First-principles data

compound	symmetry	case	theory	remark	result	expt.
Ca$_{2}$Rh$_{3}$Ni	R$\bar{3}$m, #166	-2% uniaxial strain along [1-100]	r2SCAN	-	wavenumber of the lowest-lying optical phonon at the Brillouin zone centre (negative if imaginary) 97.80 1/cm	-
W$_{5}$Mo	P4/mmm, #123	-	PET-MAD-S 1.6 (machine-learned potential)	-	V/N 15.9 A^3/atom	-
HfZnIn	P6$_{3}$/mmc, #194	-	PBEsol	without LO-TO splitting	highest Γ-point phonon frequency 215 1/cm	-
IrNiGe$_{4}$	P4/mmm, #123	-	MACE-MPA-0 (machine-learned potential)	-	wavenumber of the lowest-lying optical phonon at the Brillouin zone centre (negative if imaginary) 84.22 1/cm	-
β-selenium dioxide	-	-0.8% biaxial strain in the (001) plane	evGW@r2SCAN	-	calculated VBM–CBM gap 6.43 eV	-
CdPbAs$_{2}$	P$\bar{4}$m2, #115	-	LDA	-	average DOS within approximately ±0.2 eV of the Fermi level 0.146 states/eV per atom; shear modulus (VRH average) 19.36 GPa; VRH Young's modulus 51.98 GPa; elastic stiffness c11 83.48 GPa; elastic stiffness c12 35.88 GPa; elastic stiffness c13 46.73 GPa	-
Bi$_{5}$SbO$_{8}$S	P1, #1	-	r2SCAN	-	one-third of the trace of the high-frequency dielectric tensor 5.943; n$_{avg}$ (long-wavelength limit, mean over directions) 2.438	-
HgCd$_{3}$O$_{4}$	Pmmm, #47	-1.5% uniaxial strain along [010]	BEEF-vdW	-	V/N 14.3 A^3/atom	-
rock salt gallium nitride	-	+1% uniaxial strain along [001]	GFN1-xTB (tight binding)	-	V/N 11.1 A^3/atom	unstrained GaN (P63mc): volume 11.52 Å³/atom (diffraction)
LaFe$_{2}$C$_{2}$	I4/mmm, #139	+1.5% biaxial strain in the (001) plane	r2SCAN	-	V/N 12.5 A^3/atom	-
Ti$_{2}$ZnGe$_{3}$	Amm2, #38	-2% biaxial strain in the (100) plane	PBEsol	-	wavenumber of the lowest-lying optical phonon at the Brillouin zone centre (negative if imaginary) 98.69 1/cm	-
SnGe	F$\bar{4}$3m, #216	-	rSCAN	-	calculated VBM–CBM gap 0.00 eV	-
Ta$_{4}$Al$_{3}$GaB$_{4}$	Cm, #8	-	PBEsol	doubtful: it relaxed to a cell whose proportions differ from the given one's by over 8%	formation enthalpy -0.52 eV per atom	-
LaCoCd5	P4/mmm	-	r2SCAN	doubtful: the run may have ended in a false, metastable or unconverged electronic or spin state	magnetic moment per atom 0.21 μ_B/atom	-
Rb$_{2}$HgZnF$_{6}$	Fm$\bar{3}$m, #225	-	SCAN	-	calculated VBM–CBM gap 2.12 eV	-
CaAu$_{4}$Sb	F$\bar{4}$3m, #216	-	PBEsol	-	Drude ħω_p (rms average over x, y and z) 3.614 eV; mean ρ$_{0}$ × λ over crystal directions 20.56 10⁻¹⁶ Ω m²; Voigt-Reuss-Hill Poisson ratio ν$_{VRH}$ 0.383; v$_{L}$ (polycrystal) 3.407 km/s; transverse elastic wave velocity in the polycrystal 1.484 km/s; Debye temperature Θ$_{D}$ from the average sound velocity 183.0 K	-